First-principles data

- trigonal BAl2As2Sb (No. 156): DFT (PBEsol) mass density 4.280 g/cm³, mean nearest-neighbour (NN) spacing 2.361 angstrom, unit cell dimension a 3.915 angstrom, length of lattice vector c 9.831 angstrom, average B-site bond length (4 nearest neighbors) 2.320 angstrom
- tetragonal CdLaYO4 (No. 107): DFT (PBE) mass density 6.176 g/cm³, mean nearest-neighbour (NN) spacing 2.130 angstrom, unit cell dimension a 4.131 angstrom, length of lattice vector c 12.74 angstrom, average Cd-site bond length (6 nearest neighbors) 2.264 angstrom
- Ta2WC3 (I4/mmm): DFT (PBE) mass density 14.68 g/cm³, mean nearest-neighbour (NN) spacing 2.210 angstrom, unit cell dimension a 3.140 angstrom, length of lattice vector c 13.34 angstrom, average W-site bond length (6 nearest neighbors) 2.221 angstrom
- cubic AgAl5Se8 (No. 216), -1.5% biaxial strain in the (001) plane: DFT (PBE) mass density 4.647 g/cm³, mean nearest-neighbour (NN) spacing 2.500 angstrom, min. Se–1NN distance 2.496 angstrom, d_max from Se to its first coordination shell 2.776 angstrom, out-of-plane strain normal to (001) 2.423 %
- trigonal Mo2ZrN3 (No. 164): DFT (PBE) mass density 8.418 g/cm³, mean nearest-neighbour (NN) spacing 2.173 angstrom, unit cell dimension a 2.996 angstrom, average Mo-site bond length (6 nearest neighbors) 2.180 angstrom
- K2BiNbO6 (P4/mmm): DFT (PBEsol) mass density 5.794 g/cm³, mean nearest-neighbour (NN) spacing 2.176 angstrom, unit cell dimension a 4.087 angstrom, length of lattice vector c 8.169 angstrom, average Bi-site bond length (6 nearest neighbors) 2.074 angstrom
- Sn5SSe2Te2 (Imm2): DFT (PBEsol) mass density 6.225 g/cm³, mean nearest-neighbour (NN) spacing 2.955 angstrom, unit cell dimension a 4.268 angstrom, lattice parameter b 6.078 angstrom, length of lattice vector c 21.36 angstrom, average Sn-site bond length (6 nearest neighbors) 3.030 angstrom
- trigonal NiHgAsBr (No. 156): DFT (PBE) mass density 7.180 g/cm³, mean nearest-neighbour (NN) spacing 2.400 angstrom, unit cell dimension a 3.733 angstrom, length of lattice vector c 7.935 angstrom, average Ni-site bond length (4 nearest neighbors) 2.321 angstrom
- hexagonal HfMo2N3 (No. 194): DFT (PBE) mass density 10.70 g/cm³, mean nearest-neighbour (NN) spacing 2.206 angstrom, unit cell dimension a 2.922 angstrom, length of lattice vector c 17.31 angstrom
- rhombohedral perovskite BiAlO3, started as P1: DFT (PBEsol) mass density 8.573 g/cm³, mean nearest-neighbour (NN) spacing 1.974 angstrom, unit cell dimension a 5.363 angstrom, length of lattice vector c 13.25 angstrom, minimum pair distance r_min around Bi sites 2.342 angstrom; vs measured: density 8.201 g/cm³ (perovskite, from unit-cell volume), a = 5.375, c = 13.391 Å (powder)
- orthorhombic LiHO (No. 26): DFT (PBE) mass density 1.671 g/cm³, mean nearest-neighbour (NN) spacing 1.317 angstrom, unit cell dimension a 5.146 angstrom, lattice parameter b 3.050 angstrom, length of lattice vector c 6.064 angstrom, average distance from the O site to its first coordination shell 0.981 angstrom; vs measured: LiHO (tetragonal, P4/nmm): density 1.46 g/cm³ (298 K)
- tetragonal TiAlN2 (No. 115): DFT (PBEsol) mass density 3.793 g/cm³, mean nearest-neighbour (NN) spacing 1.929 angstrom, unit cell dimension a 3.170 angstrom, length of lattice vector c 4.483 angstrom, average Ti-site bond length (4 nearest neighbors) 1.965 angstrom
- rhombohedral In4C2Ge (No. 160): rev-vdW-DF2 mass density 6.356 g/cm³, mean nearest-neighbour (NN) spacing 2.430 angstrom, unit cell dimension a 3.579 angstrom, length of lattice vector c 39.29 angstrom, average distance from the In site to its first coordination shell 2.368 angstrom
- cubic Tl3NbSe4 (No. 217), -1% biaxial strain in the (110) plane: DFT (PBE) mass density 6.582 g/cm³, mean nearest-neighbour (NN) spacing 2.737 angstrom, min. Nb–1NN distance 2.416 angstrom, d_max from Nb to its first coordination shell 2.420 angstrom, out-of-plane strain normal to (110) 1.139 %
- rhombohedral PtCoSe2 (No. 166): DFT (PBE) mass density 9.318 g/cm³, mean nearest-neighbour (NN) spacing 2.361 angstrom, unit cell dimension a 3.386 angstrom, length of lattice vector c 22.19 angstrom, average Se-site bond length (4 nearest neighbors) 2.361 angstrom
- Ga2AlBP4 (R3m): DFT (PBEsol) mass density 3.470 g/cm³, mean nearest-neighbour (NN) spacing 2.206 angstrom, unit cell dimension a 3.693 angstrom, length of lattice vector c 36.60 angstrom, average distance from the P site to its first coordination shell 2.266 angstrom
- trigonal Sc3B5N8 (No. 156): r2SCAN+D3(BJ) mass density 3.115 g/cm³, mean nearest-neighbour (NN) spacing 1.756 angstrom, unit cell dimension a 2.670 angstrom, length of lattice vector c 25.99 angstrom, average distance from the Sc site to its first coordination shell 2.097 angstrom
- NbReS2Se2 (P3m1): PBE+D3(BJ) mass density 7.327 g/cm³, mean nearest-neighbour (NN) spacing 2.467 angstrom, unit cell dimension a 3.317 angstrom, length of lattice vector c 11.92 angstrom, average Nb-site bond length (6 nearest neighbors) 2.519 angstrom
- CdMg3SSe3 (R3m): DFT (PBEsol) mass density 3.670 g/cm³, mean nearest-neighbour (NN) spacing 2.513 angstrom, unit cell dimension a 8.346 angstrom, length of lattice vector c 10.22 angstrom, average Mg-site bond length (4 nearest neighbors) 2.539 angstrom
- trigonal HfZrMoN3 (No. 164): DFT (PBEsol) mass density 10.28 g/cm³, mean nearest-neighbour (NN) spacing 2.204 angstrom, unit cell dimension a 3.172 angstrom, length of lattice vector c 15.12 angstrom, average Mo-site bond length (6 nearest neighbors) 2.201 angstrom
- orthorhombic cadmium aluminate (No. 62): DFT (PBE) mass density 5.021 g/cm³, mean nearest-neighbour (NN) spacing 1.847 angstrom, unit cell dimension a 9.196 angstrom, lattice parameter b 6.391 angstrom, length of lattice vector c 5.185 angstrom, average Cd-site bond length (4 nearest neighbors) 2.229 angstrom
- trigonal AuCuSb2 (No. 164): DFT (PBE) mass density 9.515 g/cm³, mean nearest-neighbour (NN) spacing 2.734 angstrom, unit cell dimension a 4.356 angstrom, length of lattice vector c 5.354 angstrom, average Sb-site bond length (6 nearest neighbors) 2.851 angstrom
- PtAg2Ir3 (P4mm): DFT-LDA mass density 18.53 g/cm³, mean nearest-neighbour (NN) spacing 2.699 angstrom, unit cell dimension a 2.730 angstrom, length of lattice vector c 11.87 angstrom, average distance from the Ir site to its first coordination shell 2.773 angstrom
- Cu4SnAs4 (P-43m): r2SCAN meta-GGA mass density 6.056 g/cm³, mean nearest-neighbour (NN) spacing 2.405 angstrom, unit cell dimension a 5.692 angstrom, average As-site bond length (5 nearest neighbors) 2.444 angstrom
- beta-magnesium dichloride: rVV10 mass density 2.360 g/cm³, mean nearest-neighbour (NN) spacing 2.522 angstrom, unit cell dimension a 3.657 angstrom, length of lattice vector c 5.786 angstrom, average Mg-site bond length (6 nearest neighbors) 2.522 angstrom; vs measured: a = 3.641, c = 5.927 Å (diffraction); MgCl2 (R-3m): density 2.3 g/cm³ (298 K)
- C15 SrPd2: DFT (PBEsol) mass density 8.472 g/cm³, mean nearest-neighbour (NN) spacing 2.909 angstrom, unit cell dimension a 7.781 angstrom, average Pd-site bond length (6 nearest neighbors) 2.751 angstrom; vs measured: density 8.474 g/cm³ (Cu2Mg type (C15)), a = 7.8 Å (Cu2Mg type (C15), X-ray diffraction)
- trigonal MoSeTe (No. 164): PBE+D3(BJ) mass density 7.652 g/cm³, mean nearest-neighbour (NN) spacing 2.597 angstrom, unit cell dimension a 3.386 angstrom, length of lattice vector c 13.22 angstrom, average Mo-site bond length (6 nearest neighbors) 2.625 angstrom
- hexagonal HfZrN2 (No. 187): DFT (PBEsol) mass density 10.67 g/cm³, mean nearest-neighbour (NN) spacing 2.258 angstrom, unit cell dimension a 3.143 angstrom, length of lattice vector c 5.414 angstrom, average Zr-site bond length (6 nearest neighbors) 2.275 angstrom
- orthorhombic Co3NiTi2 (No. 38): DFT (PBEsol) mass density 7.883 g/cm³, mean nearest-neighbour (NN) spacing 2.443 angstrom, unit cell dimension a 3.626 angstrom, lattice parameter b 3.527 angstrom, length of lattice vector c 10.91 angstrom, average Ti-site bond length (12 nearest neighbors) 2.574 angstrom
- AuInO2 (P3m1): DFT (PBEsol) mass density 8.647 g/cm³, mean nearest-neighbour (NN) spacing 2.148 angstrom, unit cell dimension a 3.642 angstrom, length of lattice vector c 5.747 angstrom, average O-site bond length (4 nearest neighbors) 2.217 angstrom
- trigonal ZrSSe (No. 156): rev-vdW-DF2 mass density 4.709 g/cm³, mean nearest-neighbour (NN) spacing 2.608 angstrom, unit cell dimension a 3.709 angstrom, length of lattice vector c 5.986 angstrom, average Zr-site bond length (6 nearest neighbors) 2.631 angstrom
- orthorhombic Ge3SSeTe (No. 44): DFT (PBE) mass density 5.227 g/cm³, mean nearest-neighbour (NN) spacing 2.657 angstrom, unit cell dimension a 3.972 angstrom, lattice parameter b 5.761 angstrom, length of lattice vector c 12.68 angstrom, average Ge-site bond length (6 nearest neighbors) 2.909 angstrom